Calculated properties

Compound & Space group & Case & Method & Result & experiment \\
\hline
barium hafnium zirconium oxide (Ba₃Hf₂ZrO₉) & Cmmm, No. 65 & - & HSE & a-axis length 5.912 Å; length of lattice vector b 17.74 Å; c lattice constant 4.180 Å; volumetric mass density 7.607 g/cm³; avg. NN distance r_NN 2.261 Å & - \\
Al₅C₃N & P6₃mc, No. 186 & uniaxial [11-20] strain of -0.5% & r²SCAN & a-axis length 3.289 Å; c lattice constant 21.70 Å; volumetric mass density 3.032 g/cm³; avg. NN distance r_NN 1.921 Å; minimum first-shell coordination distance d_min of C 1.887 Å; distance from C to its farthest first-shell neighbor 2.185 Å & unstrained Al5C3N (8H, P63mc): a = 3.281, c = 21.67 Å; unstrained Al5C3N (P63mc): density = 3.039 g/cm³ (X-ray density, X-ray diffraction) \\
thortveitite-type indium disilicate & - & uniaxial [010] strain of -1.6% & r²SCAN & a-axis length 6.667 Å; length of lattice vector b 8.496 Å; c lattice constant 4.740 Å; volumetric mass density 5.040 g/cm³; avg. NN distance r_NN 1.713 Å; minimum first-shell coordination distance d_min of In 2.115 Å & In2Si2O7 (C2/m): a = 6.626, b = 8.604, c = 4.707 Å (single crystal, 300 K, single-crystal X-ray diffraction, on the paper's own axes); unstrained In2Si2O7 (C2/m): density = 5112 kg/m³ \\
cadmium mercury sulfide (Cd₃Hg₂S₅) & R3m, No. 160 & uniaxial [0001] strain of -3% & HSE & a-axis length 4.211 Å; c lattice constant 49.53 Å; volumetric mass density 5.885 g/cm³; avg. NN distance r_NN 2.541 Å; minimum first-shell coordination distance d_min of Hg 2.550 Å; distance from Hg to its farthest first-shell neighbor 2.555 Å & - \\
scandium nitride (Sc₅N₄) & R-3m, No. 166 & - & r2SCAN+D3(BJ) & a-axis length 3.190 Å; c lattice constant 39.07 Å; volumetric mass density 4.064 g/cm³; avg. NN distance r_NN 2.184 Å & - \\
YCoAl₂ intermetallic & Cmcm, No. 63 & - & r²SCAN & a-axis length 4.011 Å; length of lattice vector b 10.10 Å; c lattice constant 6.965 Å; volumetric mass density 4.750 g/cm³; avg. NN distance r_NN 2.533 Å & - \\
K3ClBr2 & P-3m1 & at 1 GPa & r²SCAN & a-axis length 4.518 Å; c lattice constant 11.07 Å; volumetric mass density 2.651 g/cm³; avg. NN distance r_NN 3.179 Å; minimum first-shell coordination distance d_min of Cl 3.126 Å; distance from Cl to its farthest first-shell neighbor 3.126 Å & - \\
γ-InSe & R3m & at 2 GPa & r2SCAN+D3(BJ) & a-axis length 3.969 Å; c lattice constant 24.46 Å; volumetric mass density 5.785 g/cm³; avg. NN distance r_NN 2.623 Å; minimum first-shell coordination distance d_min of In 2.622 Å; distance from In to its farthest first-shell neighbor 2.755 Å & InSe (rhombohedral, R3m) at ambient pressure: density = 5.59 g/cm³; InSe (γ, R3m) at ambient pressure: a = 4.002, c = 24.961 Å (single crystal) \\
Ga₃PSb₂ & I-4m2, No. 119 & at a pressure of 0.5 GPa & r²SCAN & a-axis length 4.168 Å; c lattice constant 17.66 Å; volumetric mass density 5.236 g/cm³; avg. NN distance r_NN 2.525 Å; minimum first-shell coordination distance d_min of P 2.442 Å; distance from P to its farthest first-shell neighbor 2.442 Å & - \\
Sr₂CrSbO₆ & C2/m, No. 12 & - & GGA-PBEsol & a-axis length 9.606 Å; length of lattice vector b 5.539 Å; c lattice constant 5.602 Å; volumetric mass density 6.098 g/cm³; avg. NN distance r_NN 2.082 Å; β (conventional cell) 125.6 deg & b = 5.578 Å (295 K, X-ray and neutron powder diffraction, on the paper's own axes) \\
ScFBrI & R3m, No. 160 & - & r2SCAN+D3(BJ) & a-axis length 3.819 Å; c lattice constant 22.04 Å; volumetric mass density 4.846 g/cm³; avg. NN distance r_NN 2.584 Å; avg. distance from F to its 3 NNs 2.205 Å & - \\
KNaBa2Br6 & R3 & - & r²SCAN & a-axis length 8.055 Å; c lattice constant 21.09 Å; volumetric mass density 3.430 g/cm³; avg. NN distance r_NN 3.078 Å; minimum first-shell coordination distance d_min of Ba 3.192 Å; distance from Ba to its farthest first-shell neighbor 3.270 Å & - \\